r2SCAN run on Ba(OH)Br (No. 62) finished: clamped-ion dielectric permittivity ε(∞) = 3.07, lattice contribution to the permittivity ε_latt = 6.26, refractive index = 1.75, Δn = 0.056, normal-incidence reflectivity from ε∞ = 0.075, electronic polarizability αe = 8.55 Å³ per formula unit
HSE06 run on RbFeCl4 (No. 62) finished: clamped-ion dielectric permittivity ε(∞) = 2.74, refractive index = 1.66, Δn = 0.009, normal-incidence reflectivity from ε∞ = 0.061, electronic polarizability αe = 15.7 Å³ per formula unit
r2SCAN run on SrB2O4 (P21/c) finished: clamped-ion dielectric permittivity ε(∞) = 2.90, lattice contribution to the permittivity ε_latt = 5.53, refractive index = 1.70, Δn = 0.012, normal-incidence reflectivity from ε∞ = 0.068, electronic polarizability αe = 6.53 Å³ per formula unit; vs measured: SrB2O4 (Pbcn): refractive index 1.66 (powder, at 589 nm, greatest principal value, grain immersion)
HSE06 run on LaNbO4 (No. 36) finished: clamped-ion dielectric permittivity ε(∞) = 4.64, refractive index = 2.15, Δn = 0.077, normal-incidence reflectivity from ε∞ = 0.134, electronic polarizability αe = 10.7 Å³ per formula unit; vs measured: LaNbO4 (fergusonite, C2/c): refractive index 2.077 (single crystal, least principal value)
r2SCAN run on BaCa2Ge3O9 (P-1) finished: clamped-ion dielectric permittivity ε(∞) = 3.15, lattice contribution to the permittivity ε_latt = 7.92, refractive index = 1.77, Δn = 0.031, normal-incidence reflectivity from ε∞ = 0.078, electronic polarizability αe = 21.4 Å³ per formula unit
HSE06 run on LiCoPO4 (No. 15) finished: clamped-ion dielectric permittivity ε(∞) = 3.02, refractive index = 1.74, Δn = 0.047, normal-incidence reflectivity from ε∞ = 0.073, electronic polarizability αe = 6.61 Å³ per formula unit
r2SCAN run on LaTiF7 (P21/c) finished: clamped-ion dielectric permittivity ε(∞) = 2.44, lattice contribution to the permittivity ε_latt = 7.42, refractive index = 1.56, Δn = 0.013, normal-incidence reflectivity from ε∞ = 0.048, electronic polarizability αe = 10.8 Å³ per formula unit
r2SCAN run on CdP4 (P21/c) finished: clamped-ion dielectric permittivity ε(∞) = 11.3, lattice contribution to the permittivity ε_latt = 10.8, refractive index = 3.36, Δn = 0.292, normal-incidence reflectivity from ε∞ = 0.293, electronic polarizability αe = 19.1 Å³ per formula unit
HSE06 run on AgInSiS4 (I-4) finished: clamped-ion dielectric permittivity ε(∞) = 5.09, refractive index = 2.26, Δn = 0.013, normal-incidence reflectivity from ε∞ = 0.149, electronic polarizability αe = 23.3 Å³ per formula unit
HSE06 run on BaGd2S4 (No. 62) finished: clamped-ion dielectric permittivity ε(∞) = 5.41, refractive index = 2.33, Δn = 0.065, normal-incidence reflectivity from ε∞ = 0.159, electronic polarizability αe = 25.9 Å³ per formula unit
r2SCAN+U and HSE06 run on pyrochlore Hg2Ni2OF6 finished: clamped-ion dielectric permittivity ε(∞) = 3.22, lattice contribution to the permittivity ε_latt = 5.10, refractive index = 1.79, Δn = 0.000, normal-incidence reflectivity from ε∞ = 0.081, electronic polarizability αe = 14.1 Å³ per formula unit
r2SCAN+U and HSE06 run on β-RbMnCl3·2H2O (remark: has imaginary modes) finished: clamped-ion dielectric permittivity ε(∞) = 2.59, refractive index = 1.61, Δn = 0.078, normal-incidence reflectivity from ε∞ = 0.054, electronic polarizability αe = 14.8 Å³ per formula unit, highest LO frequency of the IR-active modes = 3659 cm-1